r²SCAN predicts that Ti<sub>2</sub>InC (space group P6<sub>3</sub>/mmc, No. 194) has an isotropic modulus of elasticity E of 253 GPa, an elastic constant C<sub>11</sub> of 305 GPa, an elastic constant C<sub>12</sub> of 71.0 GPa, an elastic constant C<sub>13</sub> of 56.9 GPa, an elastic constant C<sub>33</sub> of 264 GPa and an elastic constant C<sub>44</sub> of 92.8 GPa.
HSE06+D3 predicts that CsOH (space group Cmc21) has a volume of 18 Å³ per atom.
PBE+D3 predicts that La3CuGeSe7 (space group P63) has a unit-cell edge length a of 10.643 Å and a lattice parameter c of 6.110 Å. Measurements on it find a = 10.62 Å (hexagonal).
HSE06 gives Ag<sub>2</sub>MoI<sub>4</sub>O<sub>14</sub> (space group C2/c, No. 15) (geometry: r2SCAN) a calculated energy band gap of 3.2 eV.
HSE06 gives jeppeite (K2Ti6O13) (space group C2/m) (on the r2SCAN structure) a calculated energy band gap of 4.5 eV. Experiment gives it a band gap of 3.5 eV (powder).
r2SCAN0 gives monoclinic Li<sub>2</sub>ZrO<sub>3</sub> (space group C2/c, No. 15) a unit-cell edge length a of 5.355 Å, a unit-cell edge length b of 8.976 Å, a lattice parameter c of 5.380 Å and a crystallographic angle β of 112.29 °. As measured, Li2ZrO3 (C2/c) has a = 5.427, b = 9.031, c = 5.423 Å (powder X-ray diffraction, on the paper's own axes).
HSE06 predicts that 1T-PtS<sub>2</sub> (remark: it relaxed far from the starting structure) has a volume of 23 Å³ per atom. Experiment gives it a volume of 18.26 Å³/atom (diffraction).
PBE predicts that UO (space group Fm-3m) has a ΔE<sub>f</sub> of -2.2 eV/atom.